{"formula": "β-MoNi4", "case": "under biaxial strain of -1% in the (110) plane", "xc": "DFT-PBEsol", "density of electronic states g(E) within roughly 0.2 eV on either side of the Fermi level [states/eV per atom]": 0.997, "E(ε) − E(0) [meV atom⁻¹]": 2.739, "half-trace of the in-plane stress tensor (compression negative) [GPa]": -3.859}
{"formula": "SeZn", "sg": "Fm-3m", "xc": "r²SCAN-L", "volume [Å^3/atom]": 19, "measured": "SeZn (F-43m): volume 22.55 Å³/atom (diffraction)"}
{"formula": "NiPd", "sg": "Cmcm", "case": "FM", "xc": "mBEEF", "net magnetic moment μ [μ_B/atom]": 0.6}
{"formula": "C13H9NSe", "sg": "P2_12_12_1", "case": "under an applied pressure of 1 GPa", "xc": "rVV10", "calculated bandgap [eV]": 2.2}
{"formula": "Ag3Mn", "sg": "P4/mmm", "case": "+3.6% shear deformation between [110] and [001]", "xc": "DFT-PBEsol", "net magnetic moment μ [μ_B/atom]": 0.0}
{"formula": "As3Ga3In2Sb2", "sg": "R3m", "xc": "DFT-r2SCAN", "enthalpy of formation [eV per atom]": -0.3}
{"formula": "Ag2Cu4In2Ni", "sg": "C2/m", "xc": "DFT-HSE06", "density of electronic states g(E) within roughly 0.2 eV on either side of the Fermi level [states/eV per atom]": 0.269}
{"formula": "CH2ClI", "sg": "Pna2_1", "xc": "PBE0", "calculated bandgap [eV]": 5.4}
{"formula": "NiO4W", "sg": "P2/c", "case": "spin-parallel state", "xc": "PBEsol+U", "remark": "doubtful: the cell isn't fully relaxed", "largest on-site spin moment [μ_B]": 1.802, "measured": "NiO4W (P2/c): ordered moment 2.25 μB (for Ni, by neutron diffraction, on a single crystal)"}
{"formula": "As3Hg3Pb2Sb3Sn", "sg": "Cm", "xc": "DFT-PBEsol", "lowest Γ-point phonon frequency excluding acoustic modes (imaginary reported as negative) [cm-1]": 26.34}
{"formula": "PbO2", "sg": "Pnma", "xc": "DFT-r2SCAN", "lattice parameter a [Å]": 8.099, "unit-cell parameter b [Å]": 3.522, "cell length c [Å]": 5.643, "volumetric mass density [g cm⁻³]": 9.872, "mean nearest-neighbour distance [Å]": 2.216, "min. Pb–1NN distance [Å]": 2.206, "measured": "PbO2 (P42/mnm): density 9.4 g/cm³ (298 K)"}
{"formula": "Ir2LaZn2", "sg": "I4/mmm", "xc": "MACE-MPA-0 (machine-learned potential)", "lowest Γ-point phonon frequency excluding acoustic modes (imaginary reported as negative) [cm-1]": 46.10}
{"formula": "ScGa3C3", "sg": "P63/mmc", "xc": "DFT-HSE06", "enthalpy of formation [eV per atom]": 0.0}
{"formula": "AsAuCa", "sg": "P-6m2", "xc": "SCAN+rVV10", "volume [Å^3/atom]": 22}
{"formula": "Ga3La2Ni4Zn", "sg": "P-4m2", "xc": "SCAN+rVV10", "density of electronic states g(E) within roughly 0.2 eV on either side of the Fermi level [states/eV per atom]": 0.784}
{"formula": "chalcopyrite P2SnZn", "sg": "I-42d", "case": "biaxially strained by +2% in the (001) plane, cell otherwise fixed", "xc": "DFT-PBEsol", "calculated bandgap [eV]": 0.6, "measured": "unstrained P2SnZn (I-42d): band gap 1.45 eV (298 K)"}
{"formula": "Cl9Cs4I3Pb4", "sg": "Pm", "case": "biaxially strained by +3% in the (100) plane, cell otherwise fixed", "xc": "PET-OMat-S (machine-learned potential)", "E(ε) − E(0) [meV atom⁻¹]": 5.410, "half-trace of the in-plane stress tensor (compression negative) [GPa]": 0.653}
{"formula": "Mn2GaAl", "sg": "P4/mmm", "xc": "DFT (LDA)", "net magnetic moment μ [μ_B/atom]": 0.9}
{"formula": "As2Cd2Sr", "sg": "P-3m1", "case": "uniaxial ε_[0001] = +1.6%, ε⊥ = 0", "xc": "DFT (LDA)", "lowest Γ-point phonon frequency excluding acoustic modes (imaginary reported as negative) [cm-1]": 60.83}
{"formula": "SnGe3S4", "sg": "Pmmm", "xc": "DFT-PBEsol", "density of electronic states g(E) within roughly 0.2 eV on either side of the Fermi level [states/eV per atom]": 0.036}
{"formula": "F6GeLi2", "sg": "P321", "xc": "DFT-r2SCAN", "lattice parameter a [Å]": 8.370, "cell length c [Å]": 4.568, "volumetric mass density [g cm⁻³]": 3.604, "mean nearest-neighbour distance [Å]": 1.837, "measured": "a = 8.41, c = 4.62 Å (diffraction)"}
{"formula": "C4H12F4O2Se2Sn2", "sg": "P-1", "case": "uniaxial ε_[100] = +2.4%, ε⊥ = 0", "xc": "HSE06+BSE", "Eb^exc of the direct-exciton ground state [eV]": 1.697, "energy of the first bright exciton [eV]": 3.347, "real part of the complex refractive index at 589 nm with excitonic effects": 1.910}
{"formula": "orthorhombic O3W", "sg": "Pbcn", "case": "uniaxial strain ∥ [001]: +3.6%", "xc": "DFT-r2SCAN", "average electron effective mass [m₀]": 0.41, "measured": "unstrained O3W (P21/c): electron mass 0.9 m_e (298 K, approximate value)"}
{"formula": "CsI3Li2", "sg": "P-4m2", "xc": "AM05", "incompressibility [GPa]": 12}